Q: What does PBEsol+D3(BJ) give for Rb2AgTlF6 (space group C2/m) (+2% uniaxial strain along [100])?
A: The computed lowest direct band-gap energy E_dir is 0.894 eV.

Q: What does hybrid DFT (HSE06) give for tetragonal BiFeO₃ (-1.2% [110] uniaxial strain)?
A: The maximum local spin moment is 4.082 μ_B.
Measurements on unstrained BiFeO3 (rhombohedrally distorted perovskite, R3c) find an ordered moment of 4.11 μB (single crystal, for Fe).

Task: estimate the DFT (r2SCAN) result for ordered In₂Se₀.₅S₀.₅ (space group Amm2, No. 38) (biaxial ε∥ = +1%, (001) plane).
Answer: computed band gap 0.00 eV

Task: estimate the DFT (r2SCAN) result for PbSi3CGe3 (space group P3m1).
Answer: calculated density 5.255 g/cm³, mean nearest-neighbor separation 2.256 Å, cell length a 3.858 Å, cell parameter along the c axis 12.78 Å and average distance from the Pb site to its 3 nearest neighbors 2.368 Å

Q: What does MACE-MPA-0 (machine-learned potential) give for OsRhPtNi (space group Pmmm) (+1.2% biaxial strain in the (010) plane)?
A: The strain-induced change in total energy is 4.677 meV/atom and the direction-averaged in-plane stress σip (positive for tension) is 4.377 GPa.

Q: What does PET-OMat-S (machine-learned potential) give for Ge₅Si₄C (space group Imm2, No. 44)?
A: The cell volume per atom is 19.6 Å³ per atom.

Q: What does PET-OMAD-S (machine-learned potential) give for Cu₂Ag₃Sn (space group Cmmm, No. 65) (remark: doubtful: it relaxed to a cell whose proportions differ from the given one's by over 8%)?
A: The formation enthalpy is 0.06 eV atom⁻¹.

Task: estimate the DFT (PBEsol) result for Ti₈Ru (space group I4/mmm, No. 139) (P = 12 GPa).
Answer: cell volume per atom 14.6 Å³ per atom

Task: estimate the PBEsol+SOC result for BaSn₂ (space group P6/mmm, No. 191).
Answer: density of electronic states g(E) within roughly 0.2 eV on either side of the Fermi level 0.543 states/eV per atom

Task: estimate the rev-vdW-DF2 result for ordered ZrPtSe₃.₅Te₀.₅ (space group P3m1, No. 156).
Answer: formation enthalpy -0.86 eV atom⁻¹

Q: What does DFT (r2SCAN) give for Ta4Nb3 (space group I4/mmm)?
A: The formation enthalpy is 0.00 eV atom⁻¹.

Task: estimate the PET-OMAD-S (machine-learned potential) result for Ta₃Nb₂Al₆ (space group Cmmm, No. 65).
Answer: cell volume per atom 16.3 Å³ per atom

Q: What does DFT (r2SCAN) give for ordered ZrSe₀.₅S₀.₅ (space group Aem2, No. 39) (remark: doubtful: it includes the strain energy of another functional's geometry)?
A: The formation enthalpy is -1.50 eV atom⁻¹.

Task: estimate the MACE-MPA-0 (machine-learned potential) result for LaNiNb₂O₇I (space group P4/mmm, No. 123).
Answer: stiffness matrix element C44 36.33 GPa, ν (Hill average) 0.315, longitudinal sound velocity vl (polycrystalline) 6.349 km/s, transverse acoustic velocity vT in polycrystalline form 3.302 km/s and Debye temperature from elastic constants 438.1 K

Task: estimate the TASK result for Al5NPAs3 (space group Imm2) (remark: doubtful).
Answer: average electron effective mass 0.52 m0

Q: What does PET-OMat-S (machine-learned potential) give for ZrTi3Si2 (space group Fmm2)?
A: The cell volume per atom is 16.6 Å³ per atom.

Q: What does hybrid DFT (HSE06) give for HfNbGe₂ (space group P6̄m2, No. 187) (P = 5 GPa)?
A: The density of electronic states g(E) within roughly 0.2 eV on either side of the Fermi level is 0.380 states/eV per atom and the avg. Fermi velocity vF is 6.880 10⁵ m/s.

Q: What does PET-MAD-S 1.6 (machine-learned potential) give for LaAgSbF (space group P4/nmm, No. 129)?
A: The formation enthalpy is -1.98 eV atom⁻¹.

Task: estimate the HSE06+D3(BJ) result for Ga2Sb2Se3Te3 (space group P2/m).
Answer: computed band gap 0.00 eV

Task: estimate the vdW-DF-cx result for C₁₆H₁₀CdN₄O₂ (space group P1̄, No. 2) (remark: doubtful).
Answer: average electron effective mass 4.55 m0

Q: What does DFT (PBEsol) give for TiO (space group Fm3̄m, No. 225)?
A: The bulk modulus B0 is 252 GPa.

Task: estimate the PET-MAD-S 1.6 (machine-learned potential) result for Mo₂S₃ (space group P2₁/m, No. 11) (biaxial ε∥ = +1.5%, (001) plane).
Answer: cell volume per atom 17.0 Å³ per atom
Measurements on unstrained Mo2S3 (P21/m) find a volume of 16.48 Å³/atom (diffraction).

Task: estimate the PET-OMAD-S+D3(BJ) (machine-learned potential) result for C₂MgN₂Se₂ (space group P2₁/c, No. 14).
Answer: cell volume per atom 17.6 Å³ per atom

Task: estimate the DFT (r2SCAN) result for TaMn₂Ga (space group P4/mmm, No. 123) (biaxial ε∥ = +3.6%, (001) plane) (remark: doubtful: the cells may be in different spin or electronic states, so their differences needn't come from the stated change).
Answer: maximum local spin moment 2.753 μ_B, strain-induced change in total energy -6.978 meV/atom and direction-averaged in-plane stress σip (positive for tension) -0.080 GPa